Benchmark for Rb2Zr(IO3)6 (R-3)

Volume: calculated: r2SCAN 16.77 Å³/atom | measured: 16.42 Å³/atom (diffraction)